{"compound": "h-BN", "space_group": "P63/mmc", "system": "-1.5% biaxial strain in the (0001) plane", "method": "GW (G₀W₀@PBE)", "theoretical minimum direct band gap [eV]": 5.131, "measured": "BN (hexagonal (layered), P63/mmc): smallest direct gap = 6.42 eV (film, 300 K, photocurrent excitation spectroscopy)"}
{"compound": "Cu1 W1", "space_group": "Pmma", "system": "on the lattice of WIr", "method": "PBEsol", "electronic density of states near the Fermi level (within about 0.2 eV) [states/eV per atom]": 0.666, "mean carrier speed at the Fermi energy [10⁵ m/s]": 4.339, "Drude plasma energy ħω_p averaged over directions [eV]": 5.444, "ρ × λ (directional average) [10⁻¹⁶ Ω m²]": 8.898}
{"compound": "Cs2 Mn1 Sn1 Te4", "space_group": "Fddd", "system": "+2.4% uniaxial strain along [010]", "method": "BLYP", "net spin moment [μ_B/atom]": 0.62}
{"compound": "ordered Sn0.4Si0.6O2", "space_group": "C2", "method": "PBE", "remark": "doubtful: it relaxed to a cell whose proportions differ from the given one's by over 8%", "ΔHf [eV/atom]": -2.17}
{"compound": "Cu1 O4 Sn3", "space_group": "P4mm", "method": "PBE+D3(BJ)", "remark": "not the ground state", "crystal density [g cm⁻³]": 5.917, "mean nearest-neighbor separation [angstrom]": 2.065, "lattice constant a [angstrom]": 5.411, "cell parameter along the c axis [angstrom]": 4.636, "average distance from the Cu site to its 4 nearest neighbors [angstrom]": 1.961}
{"compound": "W3ReS4Se4", "space_group": "P3m1", "system": "-1% biaxial strain in the (0001) plane", "method": "GFN1-xTB (tight binding)", "theoretical VBM–CBM gap [eV]": 0.00}
{"compound": "Fe2 Rh1 Ta3", "space_group": "Cmmm", "method": "PBE", "volume per atom [Å^3/atom]": 15.1}
{"compound": "CdZnF4", "system": "sheet, +1.2% uniaxial strain along a shortest lattice vector", "method": "LAK", "valence band maximum below the vacuum level [eV]": 9.16}
{"compound": "Bi2 Ca1 Sn1", "space_group": "P4/mmm", "method": "AM05", "electronic density of states near the Fermi level (within about 0.2 eV) [states/eV per atom]": 0.536}
{"compound": "wurtzite lithium chloride", "method": "PBEsol", "volume per atom [Å^3/atom]": 20.1, "measured": "LiCl (Fm-3m): volume = 17.00 Å³/atom (diffraction)"}
{"compound": "PdSe (palladium(II) selenide)", "space_group": "P4_2/mmc", "method": "PET-OMat-S (machine-learned potential)", "shear modulus (VRH average) [GPa]": 12.44, "E_VRH [GPa]": 35.34, "single-crystal elastic constant C11 [GPa]": 97.82, "single-crystal elastic constant C12 [GPa]": 39.04, "single-crystal elastic constant C13 [GPa]": 88.64, "single-crystal elastic constant C33 [GPa]": 160.9}
{"compound": "Al4 Cu1 Ru1", "space_group": "P2_1/m", "system": "-3% uniaxial strain along [001]", "method": "PBEsol", "electronic density of states near the Fermi level (within about 0.4 eV) [states/eV per atom]": 0.405, "total energy per atom referenced to zero strain [meV per atom]": 5.632}